Simulation summary

Task: estimate the rev-vdW-DF2 result for TiMo₂RuCN (Pmm2) (2/2 superlattice).
Answer: D(E) averaged from about 0.4 eV below to about 0.4 eV above E_F 0.565 states/eV per atom

Task: estimate the PW91 result for TaVNb₂As₂P₂ (Pmn2₁) (2/2 superlattice).
Answer: D(E) averaged from about 0.4 eV below to about 0.4 eV above E_F 0.314 states/eV per atom

Task: estimate the RPBE result for MnCrRhCo (P4/nmm) (1/1 superlattice).
Answer: D(E) averaged from about 0.4 eV below to about 0.4 eV above E_F 0.856 states/eV per atom, spin polarization ratio near the Fermi energy 74.64 % and largest single-site spin moment (m_max) 3.376 μB

Q: What does revPBE+D3(BJ) give for GaAlBi2 (P3m1)?
A: The D(E) averaged from about 0.4 eV below to about 0.4 eV above E_F is 0.065 states/eV per atom.

Task: estimate the LDA result for Ta₂WCo (Fm3̄m).
Answer: D(E) averaged from about 0.4 eV below to about 0.4 eV above E_F 0.820 states/eV per atom, spin polarization ratio near the Fermi energy 9.87 % and largest single-site spin moment (m_max) 0.706 μB

Task: estimate the PBEsol result for Cu₄O₂SeS (P2) (1/1 superlattice).
Answer: D(E) averaged from about 0.4 eV below to about 0.4 eV above E_F 0.417 states/eV per atom

Task: estimate the r2SCAN result for SrPtAl (P-6m2).
Answer: D(E) averaged from about 0.4 eV below to about 0.4 eV above E_F 0.577 states/eV per atom

Q: What does MS2 give for MnP-type PtGe (Pnma)?
A: The D(E) averaged from about 0.4 eV below to about 0.4 eV above E_F is 0.281 states/eV per atom.

Q: What does PBE give for In2Al2P2BiSb (Pm) (1 + 1 superlattice)?
A: The D(E) averaged from about 0.4 eV below to about 0.4 eV above E_F is 0.187 states/eV per atom.

Q: What does r2SCAN give for DyLuPt2Bi2 (P-4m2) (1 + 1 superlattice)?
A: The D(E) averaged from about 0.4 eV below to about 0.4 eV above E_F is 0.502 states/eV per atom, the spin polarization ratio near the Fermi energy is -65.69 % and the largest single-site spin moment (m_max) is 4.705 μB.

Task: estimate the PBE result for NbCr₂RuN₂ (P4mm).
Answer: D(E) averaged from about 0.4 eV below to about 0.4 eV above E_F 0.729 states/eV per atom, spin polarization ratio near the Fermi energy -4.43 % and largest single-site spin moment (m_max) 0.400 μB

Task: estimate the PBEsol result for Au₂Ni₂Pd₂InGe (P3m1) (2/2 superlattice) (remark: doubtful).
Answer: D(E) averaged from about 0.4 eV below to about 0.4 eV above E_F 0.773 states/eV per atom

Task: estimate the PBE result for TiSiGe2 (P-4m2) (2 + 2 superlattice).
Answer: D(E) averaged from about 0.4 eV below to about 0.4 eV above E_F 0.459 states/eV per atom

Task: estimate the PBE result for Cu₄CoNiSn₂ (Amm2) (1/1 superlattice).
Answer: D(E) averaged from about 0.4 eV below to about 0.4 eV above E_F 0.583 states/eV per atom

Task: estimate the r2SCAN result for MoWRu4Co2 (P-6m2) (1 + 1 superlattice).
Answer: D(E) averaged from about 0.4 eV below to about 0.4 eV above E_F 0.986 states/eV per atom, spin polarization ratio near the Fermi energy -21.00 % and largest single-site spin moment (m_max) 2.004 μB

Task: estimate the LDA result for Pd₄SnPbGe₂ (P2₁) (2/2 superlattice).
Answer: D(E) averaged from about 0.4 eV below to about 0.4 eV above E_F 0.284 states/eV per atom

Q: What does LDA+SOC give for ordered ReS₀.₅Se₀.₅Te (P3m1)?
A: The D(E) averaged from about 0.4 eV below to about 0.4 eV above E_F is 0.734 states/eV per atom.

Task: estimate the revTPSS result for ordered Sr₀.₅Ca₀.₅CoO₂ (P4/mmm) (1/1 superlattice).
Answer: D(E) averaged from about 0.4 eV below to about 0.4 eV above E_F 0.628 states/eV per atom, spin polarization ratio near the Fermi energy -71.60 % and largest single-site spin moment (m_max) 1.792 μB

Q: What does PBEsol give for HfCoNi (Imma) (1/1 superlattice)?
A: The D(E) averaged from about 0.4 eV below to about 0.4 eV above E_F is 1.091 states/eV per atom, the spin polarization ratio near the Fermi energy is -15.70 % and the largest single-site spin moment (m_max) is 0.323 μB.

Q: What does r2SCAN give for CrNi₃ (Pmmn) (remark: not the ground state)?
A: The D(E) averaged from about 0.4 eV below to about 0.4 eV above E_F is 1.304 states/eV per atom, the spin polarization ratio near the Fermi energy is 47.94 % and the largest single-site spin moment (m_max) is 2.381 μB.

Task: estimate the PBE result for Hf₃CN (R3̄).
Answer: D(E) averaged from about 0.4 eV below to about 0.4 eV above E_F 0.552 states/eV per atom

Task: estimate the PBE result for ordered Mo₀.₅W₀.₅GeSi (P4mm) (2/2 superlattice) (remark: doubtful: the k-mesh, or the interpolation on it, may be too coarse).
Answer: D(E) averaged from about 0.4 eV below to about 0.4 eV above E_F 0.191 states/eV per atom

Q: What does PBE give for Ni₇Sn₂Si₂ (P3m1) (2/2 superlattice)?
A: The D(E) averaged from about 0.4 eV below to about 0.4 eV above E_F is 0.594 states/eV per atom.

Q: What does PBEsol give for NbWMo (Fmm2)?
A: The D(E) averaged from about 0.4 eV below to about 0.4 eV above E_F is 0.505 states/eV per atom.

Q: What does SCAN give for NbSiCSn (Pmn2₁)?
A: The D(E) averaged from about 0.4 eV below to about 0.4 eV above E_F is 0.438 states/eV per atom.

Task: estimate the AM05 result for Sc₂ZrAs₂Se₂ (Pmmm).
Answer: D(E) averaged from about 0.4 eV below to about 0.4 eV above E_F 0.366 states/eV per atom

Task: estimate the WC result for Ba₂CuO₂Te (P4/mmm).
Answer: D(E) averaged from about 0.4 eV below to about 0.4 eV above E_F 0.315 states/eV per atom

Q: What does PBEsol give for CuRh (P3̄m1) (3/3 superlattice)?
A: The D(E) averaged from about 0.4 eV below to about 0.4 eV above E_F is 0.891 states/eV per atom, the direction-averaged Drude plasma frequency is 6.765 eV, the ab-plane unscreened plasma frequency is 7.015 eV, the intraband plasma frequency ω_p (E ∥ c) is 6.237 eV, the ρ_0λ averaged over transport directions is 5.933 10⁻¹⁶ Ω m² and the ρ_0λ within the basal plane is 5.270 10⁻¹⁶ Ω m².

Q: What does PBE give for CoPd (R-3m) (2 + 2 superlattice)?
A: The D(E) averaged from about 0.4 eV below to about 0.4 eV above E_F is 1.160 states/eV per atom, the spin polarization ratio near the Fermi energy is -58.75 %, the largest single-site spin moment (m_max) is 1.855 μB, the direction-averaged Drude plasma frequency is 6.136 eV, the ab-plane unscreened plasma frequency is 6.599 eV and the intraband plasma frequency ω_p (E ∥ c) is 5.085 eV.
Experimentally, CoPd (alloy, Fm-3m) has an ordered moment of 2 μB (for Co, neutron diffuse scattering).

Task: estimate the PBEsol result for FeB (Pnma).
Answer: D(E) averaged from about 0.4 eV below to about 0.4 eV above E_F 0.781 states/eV per atom, spin polarization ratio near the Fermi energy -65.50 % and largest single-site spin moment (m_max) 1.131 μB
When FeB (Pnma) is measured, the ordered moment is 1.1 μB (for Fe, 4 K, magnetisation).

Q: What does PBEsol give for InBAl₂Sb₂AsP (Pmm2) (1/1 superlattice)?
A: The D(E) averaged from about 0.4 eV below to about 0.4 eV above E_F is 0.067 states/eV per atom.

Task: estimate the r2SCAN+rVV10 result for Mn₂Cd₂AsPI₂ (P3m1) (1/1 superlattice).
Answer: D(E) averaged from about 0.4 eV below to about 0.4 eV above E_F 0.277 states/eV per atom, spin polarization ratio near the Fermi energy -0.85 % and largest single-site spin moment (m_max) 4.271 μB